formula & space group & observed & method & result \\
\hline
monoclinic Cu$_3$Tl$_5$Br$_9$ & Cm, No. 8 & - & r2SCAN+rVV10 & calculated E$_g$ 0.29 eV \\
triclinic Cu$_2$Na$_2$Si$_4$O$_{11}$ & P$\bar{1}$, No. 2 & - & r2SCAN & maximum spin polarization of the current over all directions 0.0 %; max. AM spin splitting 0.00 eV; average altermagnetic spin splitting 0.000 eV \\
Li3CrH2O2 & Cmmm & - & PBE0 & magnetic moment per atom 0.00 μB/atom \\
tetragonal PaCI & P4/nmm, No. 129 & - & HSE06 & calculated E$_g$ (direct) 1.92 eV \\
CdSbS2Cl & Pnma & - & HSE06 & calculated E$_g$ (direct) 2.48 eV \\
LBO (LiB$_3$O$_5$) & - & - & r2SCAN+rVV10 & magnetic moment per atom 0.00 μB/atom \\
Co3BO6 & P21 & - & r2SCAN+U & calculated E$_g$ 0.58 eV \\
monoclinic Li$_2$CO$_3$ & - & optical gap 7.5 eV (roughly, between 7.1 and 7.6 eV by the onset's assumed shape, at 295 K, by reflection electron energy loss spectroscopy), density 2.11 g/cm³ (273 K) & HSE06 & calculated E$_g$ (direct) 7.65 eV; density 2.05 g/cm^3 \\
trigonal ordered GaSe$_{0.5}$S$_{0.5}$ & P$\bar{3}$m1, No. 164 & - & r2SCAN+rVV10 & E$_f$ -0.71 eV atom⁻¹ \\
AcCdInO4 & Pnma & - & r2SCAN & E$_f$ -2.28 eV atom⁻¹ \\
rhombohedral Mo$_3$VTlS$_8$ & R$\bar{3}$m, No. 166 & - & r2SCAN & magnetic moment per atom 0.00 μB/atom \\
NaNbO2 & P63/mmc & - & PBEsol & E$_f$ -2.29 eV atom⁻¹ \\
cubic HeFe$_2$F$_6$ & Fm$\bar{3}$m, No. 225 & - & r2SCAN+U fit to orders & magnon bandwidth W from a fit to the energies of magnetic configurations 67 meV; Weiss temperature θ from a fit to spin-configuration energies -712 K; spin-wave velocity v$_{sw}$ from exchange constants fitted to different magnetic orders 22.4 km s⁻¹; MFA antiferromagnetic transition temperature T_N by energy-mapping analysis 654 K \\
Ti4VN5 & I4/mmm & - & r2SCAN & E$_f$ -1.81 eV atom⁻¹ \\
TlCuTe4 & P212121 & - & r2SCAN+rVV10 & E$_f$ -0.10 eV atom⁻¹ \\
cubic MnZrSb & F$\bar{4}$3m, No. 216 & - & PBE & maximum local moment m$_{max}$ 2.18 Bohr magnetons; saturation magnetization 0.38 T; unsigned degree of spin polarisation at E$_F$ 100 %; energy of the lowest non-ferromagnetic order relative to the ferromagnetic state 93 meV per magnetic atom \\